Computed values

| crystal | symmetry | case | functional | remark | result | measured |
|---|---|---|---|---|---|---|
| rutile cupric fluoride | P4_2/mnm, #136 | +1.2% biaxial strain in the (001) plane | GGA-PBEsol | - | electronic density of states near the Fermi level (within about 0.2 eV) 0.386 states/eV per atom; spin polarization near EF -98.35 %; highest spin moment of any atom 0.731 μ_B; strain energy 0.509 meV atom⁻¹; average in-plane stress (tensile positive) 0.680 GPa | CuF2 (P21/c): ordered moment 0.75 μB (for Cu, at 1.9 K, by neutron diffraction, on a powder) |
| AlWMo2 intermetallic | P2/m, #10 | -0.8% biaxial strain in the (100) plane | GGA-PBEsol | - | electronic density of states near the Fermi level (within about 0.2 eV) 0.711 states/eV per atom; mean magnitude of the group velocity on the Fermi surface 4.052 10⁵ m/s; strain energy 2.879 meV atom⁻¹; average in-plane stress (tensile positive) -3.584 GPa | - |
| PbAlGeH | P3m1 | +3% uniaxial strain along [0001] | r²SCAN | - | electronic density of states near the Fermi level (within about 0.2 eV) 0.088 states/eV per atom | - |
| PtPdSi2 | P21/m | -3% biaxial strain in the (010) plane, other dimensions held | GGA-PBE | - | electronic density of states near the Fermi level (within about 0.2 eV) 0.204 states/eV per atom | - |
| YHf2Zr | P-6m2 | - | GGA-PBEsol | - | electronic density of states near the Fermi level (within about 0.2 eV) 0.916 states/eV per atom; mean magnitude of the group velocity on the Fermi surface 2.670 10⁵ m/s; Hill shear modulus 47.96 GPa; Young's modulus E in the Hill approximation 121.2 GPa; elastic stiffness coefficient c11 151.6 GPa; elastic stiffness coefficient c12 50.08 GPa | - |
| PtSi | Pmmn | on the lattice of NiSi | WC+SOC | - | electronic density of states near the Fermi level (within about 0.2 eV) 0.093 states/eV per atom | - |
| Mo3C | Cmcm | at 6 GPa | DFT-LDA | - | electronic density of states near the Fermi level (within about 0.2 eV) 0.652 states/eV per atom | - |
| Sc2TlP3 | P-6m2 | - | r²SCAN | - | electronic density of states near the Fermi level (within about 0.2 eV) 0.273 states/eV per atom | - |
| ScVBr6 (scandium vanadium bromide) | P-31m, #162 | +1% uniaxial strain along [1-100] | optB88-vdW | - | electronic density of states near the Fermi level (within about 0.2 eV) 0.737 states/eV per atom; spin polarization near EF 100 %; highest spin moment of any atom 1.900 μ_B | - |
| PtVSi (platinum vanadium silicide) | P6_3/mmc, #194 | -0.75% biaxial strain in the (0001) plane | rSCAN | - | electronic density of states near the Fermi level (within about 0.2 eV) 0.605 states/eV per atom; spin polarization near EF 40.65 %; highest spin moment of any atom 2.013 μ_B | - |
| Pd4GeSi3 | Pm, #6 | - | optB86b-vdW | - | electronic density of states near the Fermi level (within about 0.2 eV) 0.296 states/eV per atom | - |
| Li2CuAlAs2 (lithium copper aluminum arsenide) | R3m, #160 | at 10 GPa | GGA-PBE | - | electronic density of states near the Fermi level (within about 0.2 eV) 0.076 states/eV per atom | - |
| Fe3CoB4 (iron cobalt boride) | Imm2, #44 | +1% uniaxial strain along [100] | GGA-PBE | - | electronic density of states near the Fermi level (within about 0.2 eV) 0.559 states/eV per atom; spin polarization near EF -55.11 %; highest spin moment of any atom 1.641 μ_B; strain energy 0.746 meV atom⁻¹; stress along the uniaxial loading direction (positive for tension) 3.167 GPa | - |
| Ge2P2Te | - | ultrathin sheet, +1.2% biaxial strain in its plane | DFT-LDA | doubtful | electronic density of states near the Fermi level (within about 0.2 eV) 0.373 states/eV per atom | - |
| LaGa2 intermetallic | P6/mmm, #191 | - | GGA-PBE | - | electronic density of states near the Fermi level (within about 0.2 eV) 0.550 states/eV per atom; mean magnitude of the group velocity on the Fermi surface 4.552 10⁵ m/s | - |
| O3-type sodium titanium disulfide | - | - | PW91 | - | electronic density of states near the Fermi level (within about 0.2 eV) 0.554 states/eV per atom; mean magnitude of the group velocity on the Fermi surface 2.605 10⁵ m/s; spin polarization near EF 29.53 %; highest spin moment of any atom 0.505 μ_B | - |
| rock-salt ZrN | Fm-3m | - | rev-vdW-DF2 | - | electronic density of states near the Fermi level (within about 0.2 eV) 0.335 states/eV per atom; mean magnitude of the group velocity on the Fermi surface 10.16 10⁵ m/s | - |
| WMoN2 (tungsten molybdenum nitride) | P3m1, #156 | +1.5% biaxial strain in the (0001) plane, other dimensions held | DFT-LDA | - | electronic density of states near the Fermi level (within about 0.2 eV) 0.351 states/eV per atom; strain energy 12.08 meV atom⁻¹; average in-plane stress (tensile positive) 13.10 GPa | - |
| LaB6 | Pm-3m | - | GGA-PBE | - | electronic density of states near the Fermi level (within about 0.2 eV) 0.129 states/eV per atom | - |
| CuCoNi2Al4 intermetallic | Pmmm, #47 | - | GGA-PBE | - | electronic density of states near the Fermi level (within about 0.2 eV) 0.465 states/eV per atom | - |
| W6FeNi intermetallic | Pm-3, #200 | - | r²SCAN | - | electronic density of states near the Fermi level (within about 0.2 eV) 0.758 states/eV per atom; spin polarization near EF 2.05 %; highest spin moment of any atom 2.545 μ_B | - |
| ThTc2Si2 | I4/mmm | -0.8% biaxial strain in the (001) plane | GGA-PBEsol | - | electronic density of states near the Fermi level (within about 0.2 eV) 0.967 states/eV per atom; strain energy 0.761 meV atom⁻¹; average in-plane stress (tensile positive) -1.110 GPa | - |
| AgIn intermetallic | R-3m, #166 | - | r²SCAN+rVV10 | - | electronic density of states near the Fermi level (within about 0.2 eV) 0.353 states/eV per atom; mean magnitude of the group velocity on the Fermi surface 12.04 10⁵ m/s | - |
| rock-salt vanadium mononitride | Fm-3m, #225 | - | DFT-LDA | - | electronic density of states near the Fermi level (within about 0.2 eV) 0.817 states/eV per atom; mean magnitude of the group velocity on the Fermi surface 4.592 10⁵ m/s | - |
| InCo3BiS2 | R-3m | +3% biaxial strain in the (0001) plane | revTPSS | - | electronic density of states near the Fermi level (within about 0.2 eV) 0.376 states/eV per atom; spin polarization near EF 40.59 %; highest spin moment of any atom 0.371 μ_B | - |
| PdIr intermetallic | R-3m, #166 | +2.4% biaxial strain in the (0001) plane | revPBE | doubtful: the average over energy may be far from the value at the Fermi level itself, and can even change the other way | electronic density of states near the Fermi level (within about 0.2 eV) 1.183 states/eV per atom | - |
| Ni3AgCu2Bi2 intermetallic | Pmm2, #25 | -1.6% uniaxial strain along [010] | DFT-LDA | - | electronic density of states near the Fermi level (within about 0.2 eV) 0.655 states/eV per atom | - |
| CoPd intermetallic | R-3m, #166 | -1.5% biaxial strain in the (10-10) plane | GGA-PBE | - | electronic density of states near the Fermi level (within about 0.2 eV) 1.164 states/eV per atom; mean magnitude of the group velocity on the Fermi surface 3.355 10⁵ m/s; spin polarization near EF -76.67 %; highest spin moment of any atom 1.921 μ_B; strain energy 6.119 meV atom⁻¹; average in-plane stress (tensile positive) -4.988 GPa | unstrained CoPd (phase not stated): ordered moment 2 μB (for Co, neutron diffraction) |
| TiMoS2Se2 | P3m1 | on the lattice of WMoS2Se2 | PBE+D3(BJ) | - | electronic density of states near the Fermi level (within about 0.2 eV) 0.254 states/eV per atom | - |
| CoAu2Ag intermetallic | C2/m, #12 | -0.8% uniaxial strain along [100] | GGA-PBEsol | - | electronic density of states near the Fermi level (within about 0.2 eV) 1.010 states/eV per atom; mean magnitude of the group velocity on the Fermi surface 2.764 10⁵ m/s; spin polarization near EF -70.71 %; highest spin moment of any atom 1.748 μ_B; strain energy 0.343 meV atom⁻¹; stress along the uniaxial loading direction (positive for tension) -0.929 GPa | - |
| RuPt2NiSi2 | R-3m | at 10 GPa | optB86b-vdW | - | electronic density of states near the Fermi level (within about 0.2 eV) 0.821 states/eV per atom | - |
| TaCu intermetallic | R-3m, #166 | - | r²SCAN | - | electronic density of states near the Fermi level (within about 0.2 eV) 0.711 states/eV per atom; mean magnitude of the group velocity on the Fermi surface 5.614 10⁵ m/s | - |